Computed values

## MnNi5Zn6 [Immm]
PBEsol results
volume per atom: 12 Å³/atom

## W5Ta3 [Im-3m]
r2SCAN results
volume per atom: 17 Å³/atom

## TiNb2 [Cmcm]
SevenNet-0 (machine-learned potential) results
remark: doubtful: it relaxed to a cell whose proportions differ from the given one's by over 8%
volume per atom: 18 Å³/atom

## ScSeCl [Pmmn]
r2SCAN+D3(BJ) results
volume per atom: 25 Å³/atom

## TiVInC [P63mc]
r2SCAN results
volume per atom: 14 Å³/atom

## Zn2CaSrCl8 [I-4]
SevenNet-0 (machine-learned potential) results
volume per atom: 25 Å³/atom

## Zn3Hg2SeS3Te [Pm]
PBEsol results
volume per atom: 24 Å³/atom

## Al5Ir3Co2 [C2/m]
MACE-MPA-0 (machine-learned potential) results
volume per atom: 13 Å³/atom

## Pb4S3Se [Pmmn]
r2SCAN results
volume per atom: 27 Å³/atom

## CoAuSn4 [P4/mmm]
PBEsol results
volume per atom: 22 Å³/atom

## SnIn2O5 [Cmcm]
HSE06 results
volume per atom: 14 Å³/atom

## Cu4Y4O4SeS3 [I4mm]
r2SCAN results
volume per atom: 15 Å³/atom

## Sc4CSn2 [I4/mmm]
r2SCAN+D3(BJ)-ATM results
volume per atom: 21 Å³/atom

## AuCuRb2I6 [I4/mmm]
PBEsol results
volume per atom: 37 Å³/atom

## Ta8Pb [I4/mmm]
r2SCAN+rVV10 results
volume per atom: 19 Å³/atom

## AlAuSe2 [C2/m]
r2SCAN results
volume per atom: 23 Å³/atom

## MgCd3S4 [P-4m2]
vdW-DF2 results
volume per atom: 27 Å³/atom

## Mg2NiAg [Fm-3m]
LDA results
volume per atom: 15 Å³/atom

## Cs2I3Br [Cm]
PET-OMAD-S (machine-learned potential) results
volume per atom: 52 Å³/atom

## MgCs2Cl4 [I4/mmm]
r2SCAN results
volume per atom: 31 Å³/atom
experiment: MgCs2Cl4 (Pnma): volume = 34.72 Å³/atom (diffraction)

## Pt4NiCo3 [P1]
EAM (force field) results
volume per atom: 13 Å³/atom

## VP [I41md]
PBEsol results
volume per atom: 13 Å³/atom
experiment: VP (P63/mmc): volume = 13.62 Å³/atom (diffraction)

## Ag3Pd4 [Immm]
r2SCAN+SOC results
volume per atom: 16 Å³/atom

## W2Ta2ZrHf3Si4 [Pm]
MACE-MPA-0 (machine-learned potential) results
volume per atom: 17 Å³/atom

## SnMgBa4 [P4/mmm]
r2SCAN results
volume per atom: 49 Å³/atom

## Cs3RbF8 [Immm]
HISS+SOC results
volume per atom: 21 Å³/atom

## AlCuAgTi [F-43m]
PET-OMAD-S (machine-learned potential) results
volume per atom: 15 Å³/atom

## Ga2BN3 [Amm2]
r2SCAN+rVV10 results
volume per atom: 12 Å³/atom

## Ga5AlP4As2 [Cm]
r2SCAN results
volume per atom: 21 Å³/atom

## Cu4AgDy [I-4m2]
r2SCAN results
volume per atom: 15 Å³/atom

## Mg4Hf4CuAg3Zn4 [P-43m]
PBEsol results
volume per atom: 17 Å³/atom

## SnNiSc [F-43m]
r2SCAN results
volume per atom: 19 Å³/atom
experiment: SnNiSc (Pnma): volume = 18.03 Å³/atom (diffraction)